Computed values

| formula | space group | case | method | result | measured |
|---|---|---|---|---|---|
| Au2CuIn | Fm-3m, #225 | - | r²SCAN+rVV10 | computed VBM–CBM gap 0.00 eV | - |
| V | Pm-3n | - | r²SCAN | atomic volume 13.6 Å^3/atom | V (Im-3m): volume = 13.72 Å³/atom (diffraction) |
| MnAu6Ag2 | C2/m | +2.4% biaxial strain in the (100) plane | LDA | average DOS within approximately ±0.2 eV of the Fermi level 0.338 states/eV per atom; degree of spin polarisation around EF -11.47 %; maximum site-projected spin moment 3.908 μ_B | - |
| K3BP2 | C2/c | - | MACE-MPA-0+D3(BJ) (machine-learned potential) | atomic volume 27.3 Å^3/atom | volume = 29.20 Å³/atom (diffraction) |